DFT results

vdW-DF-cx run on stannic oxide (Ibam) finished: average volume per atom = 17.6 Å^3/atom [experiment: SnO2 (P42/mnm): volume 11.97 Å³/atom (diffraction)]
HSE06 run on ordered W₀.₇₅Mo₁.₂₅Ta (Imm2) finished: average volume per atom = 16.2 Å^3/atom
PBEsol run on Ti₄Ga₃Hg (I4/mmm) finished: average volume per atom = 15.8 Å^3/atom
PBEsol run on ordered Mg₀.₇₅Hg₀.₂₅Te (P4̄3m), at 8 GPa finished: average volume per atom = 28.8 Å^3/atom
PET-MAD-S 1.6 (machine-learned potential) run on Ca₃Ag₂Zn (Cmmm) finished: average volume per atom = 24.7 Å^3/atom
LDA run on Cu₂HgSiS₄ (I4̄2m) finished: average volume per atom = 18.2 Å^3/atom
r²SCAN run on Sc2Zr2CoNiZn2 (I4mm) finished: average volume per atom = 17.1 Å^3/atom
PBEsol run on Ga₂SbN₂As (P3m1) finished: average volume per atom = 17.1 Å^3/atom
PBEsol run on ordered Cd₀.₅Hg₀.₅C₂N₂S₂ (I4̄) finished: average volume per atom = 21.4 Å^3/atom
MS0 run on disodium disulfide (Cmce) (remark: doubtful: it relaxed to a cell whose proportions differ from the given one's by over 8%) finished: average volume per atom = 22.7 Å^3/atom [experiment: NaS (R-3m): volume 26.23 Å³/atom (diffraction)]
LDA run on PbSnS₂ (C2/m) finished: average volume per atom = 23.8 Å^3/atom
r2SCAN+rVV10 run on HfSnS4 (P-3m1) finished: average volume per atom = 22.6 Å^3/atom
PET-MAD-S 1.6 (machine-learned potential) run on Ti₄N₃ (R3̄m) finished: average volume per atom = 10.7 Å^3/atom
SevenNet-l3i5 (machine-learned potential) run on Sc₂O₂Se (P3̄m1), -3% uniaxial strain along [0001] finished: average volume per atom = 14.6 Å^3/atom
r2SCAN+D4 run on Mg3HgS2Se2 (Pmm2) finished: average volume per atom = 24.9 Å^3/atom
r²SCAN run on HgTlCl (P4/nmm) finished: average volume per atom = 30.4 Å^3/atom